Within HSE06 ΔSCF on r2SCAN geometries, a Hᵢ center in monoclinic ordered Hf₀.₅Zr₀.₅O₂ [No. 7] (polar orthorhombic phase, Hf and Zr in alternate (001) planes, charge +1, atom: Zr with 7 O at 2.02 to 2.32 Å, 4.3 Å from the defect) (remark: such values missed their lab check, which had only other elements) is found to have a binding-energy shift of the Zr 3d photoemission peak from its position in the defect-free material of 0.18 eV.
Within r2SCAN + Boltzmann transport, tetragonal Pt₅AgSi [No. 123] (remark: this method missed its lab check) is found to have a phonon-limited electron mean free path at 295 K along the a axis, calculated as ρλ divided by the phonon-limited resistivity of 6.78 nm, a phonon-limited electron mean free path at 295 K along the c axis, calculated as ρλ divided by the phonon-limited resistivity of 5.39 nm, a current-weighted average electronic mean free path in the a direction at 295 K of 8.85 nm and a current-weighted electron mean free path along the c axis at 295 K of 6.28 nm.
N_O in a-InGaZnO₄ (charge 0, with N bonded to Zn at 1.95 Å, In at 2.09 Å, In at 2.14 Å) was studied in r²SCAN (remark: a learned potential made the glass), where its Bader charge on that N atom equals -1.05 e.
a single tungsten adatom on molybdenum (110) subjected to 1.5% in-plane biaxial compression was studied in r2SCAN+rVV10, where its nearest-neighbor Mo distance at the saddle point of the minimum-barrier hop equals 2.35 Å, its adatom height at the transition state of the easiest hop, relative to the clean surface's outermost atom equals 1.84 Å, its Bader charge at the transition state of the lowest-barrier hop equals -0.17 e and its adatom local spin magnetic moment, magnitude, by Hirshfeld analysis at the saddle of the minimum-barrier hop equals 0.00 μB.
Within RPBE ΔSCF on r2SCAN+rVV10 geometries, an F atom (bonded to C; one of 2 alike) of intact adsorbed CF2 on clean NiAl(110) slab (coverage 1.08 per nm²) (remark: not checked against measurements; at best metastable, as a reacted form is lower) is found to have a BE(F 1s) + Φ(adsorbate-free surface) − BE(F 1s, F bonded to C in CF₂ gas) of -3.97 eV.
Within PBEsol + Boltzmann transport with a constant relaxation time, monoclinic Rh₃Bi₂S₂ [No. 12] (r2SCAN structure, axes c < b < a) (remark: the same calculation in r2SCAN missed its lab check on Hall coefficients for a constant mean free path; a component's sign depends on the scattering that is assumed; so anisotropic that a polycrystal's value can lie far from the mean) is found to have a directionally averaged low-field Hall coefficient R0 at T = 295 K of -1.65 ×10⁻¹⁰ m³/C.
Substitutional O (O_Ru) in the off-centre configuration in tetragonal Ru₂Al₃ [No. 139] was studied in GGA-PBEsol (remark: not checked against measurements), where its E_f − E_f,min for O sites, Ru-rich limit bounded by zero native defect formation energy equals 0.64 eV, its E_f − E_f,min for O sites, Al-rich limit bounded by zero native defect formation energy equals 0.00 eV and its formation energy above that of the most favorable O site, for chemical potentials at the middle of their allowed range equals 0.00 eV.
Within GGA-PBEsol, vacancy-compensated Ca-doped zinc-blende Al₀.₆₇Sc₀.₃₃N (6.25% of cation sites substituted, 2.08% of N sites vacant) (stress-free, one quasi-random Al29Sc16Ca3N47 cell) (remark: not checked against measurements) is found to have an energy referenced to the wurtzite polymorph of 132.8 meV per formula unit.
Within r2SCAN on r2SCAN+rVV10 geometries, a C atom (bonded to 3 H and C) of intact adsorbed EtSH on clean, distorted cubic TaN(100) surface (coverage 0.65 per nm²) (remark: the thin slab distorts; the surface is metastable, as it has a lower form) is found to have a ground-state partial charge on C from Bader analysis of 0.06 e.
Within r²SCAN, LaRu4P12 [Im-3] is found to have an a-axis length of 8.085 Å. As measured, it has a = 8.056 Å.
Within ωB97X-D3(BJ), the gas-phase reaction C6H5NH2 + cyclo[OSiH2OSiH2OSiH2] → C6H5NHSiH2OSiH2OSiH2OH (second reactant: a molecular model of a siloxane ring of three Si; surface modeled: silica) is found to have a length of the first reactant's hydrogen–nitrogen bond undergoing reaction of 1.01 Å, a Mayer bond order of the reacting H-N bond in the first reactant of 0.98, a reacting Si-O bond distance in reactant 2 of 1.64 Å, a second-reactant Mayer bond order for the Si–O bond that undergoes reaction of 1.11 and a q(Si) (Hirshfeld, reacting atom of reactant 2) of 0.51 e.
Within optB88-vdW//rev-vdW-DF2, OSiO(ads) → SiO(ads) + O(ads) on Si-terminated tetragonal MoSi₂(112) (remark: not checked against measurements; the surface itself rearranges) is found to have an energy change of the surface reaction, each species adsorbed on its own of 0.64 eV.
Within transition-state theory on rev-vdW-DF2//r2SCAN+rVV10, the reaction C5H14NSi* + H2 → SiMe3(NMe2) + H* at a full inhibitor layer of (dimethylamino)trimethylsilane (bound by SiMe3(NMe2) → SiC5H14N* + ½ H2; 1.8 per nm²) on bare Pt(111) slab (1.67 nm² cell, gas at 10 Pa) (remark: r2SCAN+rVV10 missed its lab check on layers' densities and losses; the loss may only thin the layer) is found to have a log10 of the net rate per site in s⁻¹ at 150 °C, ignoring competing reactions of 0.1, a log10 of the net rate per site in s⁻¹ at 250 °C, ignoring competing reactions of 0.8, a log10 of the net rate per site in s⁻¹ at 350 °C, ignoring competing reactions of 1.3 and a log10 of the net rate per site in s⁻¹ at 450 °C, ignoring competing reactions of 1.6.
Within r2SCAN+rVV10, Sc- and F-doped o-HfO₂ (Pca2₁), Sc on 6.25% of cation sites and F on 3.12% of anion sites (stress-free, one quasi-random Hf30Sc2O62F2 cell, uniform polarization reversal with oxygen crossing the cation planes, through Pbcm) (remark: not checked against measurements) is found to have an energy barrier for polarization reversal of 158.1 meV per formula unit, a ΔE(reversed − initial), same dopant site occupancy of 0.0 meV per formula unit and a c-axis spontaneous polarization, half the polarization change on switching of 66.4 μC/cm2.
The etch step *IrF3 + *F → IrF4(g) (the Ir is an adatom, and takes F from the terrace) on Ir(111) with 1.0 F/nm² on the terrace (1.02 nm² cell) was studied in rev-vdW-DF2//r2SCAN+rVV10 (remark: not checked against measurements; a higher saddle may lie on the way; the open-shell product is less sure), where its highest overall barrier between any state and a later state, with the desorption step counted equals 2.96 eV.
A Ga atom (with a share of the trapped electrons; neighbours O at 1.88, 1.91 and 2.11 Å; nearest metal Ga at 2.44 Å; 1.47 Å from the defect) at an O vacancy (charge 0; the missing O was bonded to 3 Ga; nearest metals Ga at 1.5 Å, Ga at 1.8 Å, Ga at 2.1 Å, Ga at 3.2 Å and Ga at 3.5 Å) in amorphous indium gallium oxide with an atomic In:Ga ratio of 1:5 was studied in LAK on r2SCAN geometries (remark: such values missed their lab check; a learned potential made the glass; the sign means little, as η is near 1), where its quadrupole interaction constant C_Q of the ⁷¹Ga nucleus equals -35.6 MHz and its asymmetry parameter η of the electric field gradient tensor equals 0.91.
An In atom (bonded to 5 O at 2.06 to 2.20 Å) in In-Ga-Zn oxide (amorphous, 4:2:3 metal atomic ratio) (defect-free, quenched sample 1) was studied in r2SCAN with semicore states (remark: such values missed their lab check, which had only other elements; a learned potential made the glass), where its ¹¹⁵In NQCC (C_Q) equals -225 MHz.
Within DD-PBE0 on HSE06 geometries, an Yᵢ center in diamond cubic silicon [No. 227] (charge +2, spin 1/2, about C3v symmetry, nucleus: Si with 4 Si at 2.35 to 2.36 Å, 6.11 Å from the atom with the most spin, mean of 6 alike) (remark: the isotropic part lacks core polarization) is found to have a ²⁹Si isotropic hf coupling (Axx + Ayy + Azz)/3 of -8.57 MHz and a ²⁹Si anisotropic hyperfine parameter b (with A∥ = a + 2b) of -0.43 MHz.
bond scission in adsorbed CH₂OH yielding CHOH* + H* on the Ni/Si termination of NiSi(010) (Miller indices for b < a < c) was studied in rev-vdW-DF2 (remark: not checked against measurements), where its energy change of the surface reaction, each species adsorbed on its own equals 0.25 eV.
the product complex of the gas-phase ligand exchange SiH2I2 + Al(CH3)3 → SiHI2CH3 + AlH(CH3)2 (singlet) was studied in PBE0-D3(BJ)//ωB97X-D3(BJ) (remark: not checked against measurements), where its ΔH(298 K) relative to separated reactants equals -50.8 kJ mol⁻¹.
Within RPBE-D3//r2SCAN+rVV10, ZnEt2 adsorbed on bare α-Al2O3(0001) (coverage 0.73 per nm², reacted: split into ZnC2H5 (on O) and C2H5 (on Al), 1 Zn-C bond opened) (remark: not checked against measurements; other products may be lower) is found to have an adsorption energy of the reacted state relative to the gas-phase molecule (negative if exothermic) of -2.23 eV.
Within LAK + Landauer transport, substitutional W on the Ru site at the Σ5(310)[001] symmetric tilt grain boundary of CsCl-type RuAl (1.18 solute atoms per nm²) (remark: the same calculation in r2SCAN missed its lab check on pure metals' clean boundaries; may not be converged) is found to have an additional specific resistance due to the solute of 0.11 fΩ m², an AR of 2.68 fΩ m², an electron reflection coefficient R (mean) of 77.7 % and a specific Landauer conductance (per unit area) of 0.2902 ×10¹⁵ S/m².
Within r2SCAN-D4//ωB97X-D3(BJ), the gas-phase electron-impact dissociative ionization SeI₂ + e⁻ → I⁺ + SeI + 2e⁻ (remark: not checked against measurements) is found to have a thermochemical threshold Eth(0 K) of 11.89 eV.
Within DD-r2SCAN, a C_Si center in β-silicon nitride (in its lowest form at each charge) (remark: not checked against measurements) is found to have a lowest of the three principal elastic dipole components, charge -2, Fermi level pinned to the VBM (positive = lattice dilation) of -8.5 eV, an intermediate principal value of the force dipole tensor (elastic dipole, positive for dilation of the crystal) in the -2 charge state, EF at the valence band top of -6.8 eV and a largest principal value of the elastic dipole tensor in charge state -2 with the Fermi level at the VBM (positive for lattice expansion) of 6.9 eV.
Cr substitutional at the Mo site of freestanding single-layer MoSi₂N₄ was studied in HSE (remark: such sites, shapes and spins missed their lab check), where its total spin moment, charge state -1 equals 1 μB, its d(Cr–N) to the nearest neighbour at q = -1 equals 2.00 Å and its atomic charge of Cr by Bader partitioning, total charge -1 equals 1.58 e.
Slip by 1/3[2-1-10] on (0001) in InP [P63mc] (in the shuffle set) was studied in r²SCAN (remark: not checked against measurements), where its γus (normal relaxation only) equals 1020 mJ/m², its position of the unstable stacking fault as a fraction of the slip vector (normal relaxation only) equals 0.5 and its theoretical shear strength from the maximum slope of the γ-surface slip path, with relaxation only perpendicular to the slip plane equals 8.20 GPa.
A surface Ru atom (bonded to O and 9 Ru, and to Cl of the adsorbate; 1.1 Å below the adsorbate-free surface's top heavy atom; one of 2 alike) beside the adsorbed product of the step HfCl4 → HfCl3* + Cl* on Ru(0001), with a quarter layer of O in hcp hollows (2×2) (coverage 0.99 per nm²) was studied in RPBE ΔSCF on r2SCAN+rVV10 geometries (remark: its lab check passed, but had no case like this; the product may have lower forms), where its ruthenium 3d5/2 electron binding energy below the Fermi level after calibration against a single experimental peak equals 280.09 eV and its Ru 3d5/2 relative binding energy (substrate line set to zero) equals 0.09 eV.
A Cl atom (in Cl3Ta; bonded to Ta; accepting an H bond from O; Cl-Ta 2.33 Å; one of 2 alike) of the adsorbed product of the step O-H* + O-TaCl4* → (O)2TaCl3* + HCl (earlier: TaCl5 binds at O-H and loses Cl as HCl) on amorphous SiO2 with 4.1 OH per nm² (coverage 0.69 per nm²) was studied in r2SCAN ΔSCF on r2SCAN+rVV10 geometries (remark: its lab check passed, but had no case like this; one small patch, and a learned potential made the glass; the surface is metastable, as it has a lower form; the product may have lower forms), where its EB(Cl 2p3/2) (adsorbate-free surface E_vac = 0, calibrated to one experimental line) equals 205.50 eV.
Within r²SCAN, the HfSiO₄/Si(001) system (interface 2, the lower (001) face of Si against HfSiO4) (remark: one small model of the interface; the same calculation in HSE06 missed its lab check) is found to have a height of the Si valence band maximum above that of amorphous HfSiO₄ of 2.79 eV and a conduction band offset (CBO) of amorphous HfSiO₄ relative to Si, positive if the amorphous HfSiO₄ CBM is higher of 1.20 eV.
Within ωB97M-V/C-PCM//B3LYP-D4, the aqueous cleavage of the Si-N bond of SiF3-NH2 (a cluster model of silicon nitride) by HF2⁻ (3 further explicit waters, etchant at 1 mol/L, a second alternative to the lowest path found, associative path) (remark: this method missed its lab check; rough, as a constrained structure stands in for a saddle; ωB97M-V's Si-N barriers are far below those from measured etch rates) is found to have a Gibbs free energy barrier at 25 °C (largest rise from the reactants or any preceding minimum) of 56.5 kJ mol⁻¹.
Within HSE06 (partly with r2SCAN force constants) + T-matrix and Boltzmann transport, a Hᵢ center in 4H-silicon carbide (4H polytype, charge +1, no free-carrier scattering, 1e20 defects/cm³, averaged over directions) (remark: the same calculation in r2SCAN missed its lab check on dopants that give free carriers; the defect's scattering is probably a little low; rough, as an atom is too loosely held to be harmonic) is found to have a relative lowering of the 300 K lattice thermal conductivity of 49 % and a Δ(1/κ) at 300 K of 2.0 m K/kW.
Within ωB97M-V/SMD//B3LYP-D4, the reaction of the HF₂⁻ anion with Si(GeH₃)₂F–GeH₃ (model compound for SiGe) that cleaves the Si–Ge linkage in water (3 further explicit waters, etchant at 1 mol/L, associative path) (remark: this method missed its lab check; no saddle was found, so a constrained structure stands in for it) is found to have a TS1 electronic energy relative to the free reactants (Si-F bond forms) of -16.5 kJ mol⁻¹, an Eel(TS2, Si–Ge cleavage) − Eel(separated reactants) of -3.5 kJ mol⁻¹ and an electronic energy of the third transition state relative to the separated reactants (Si-F forms and 2 H transfers) of 1.2 kJ/mol.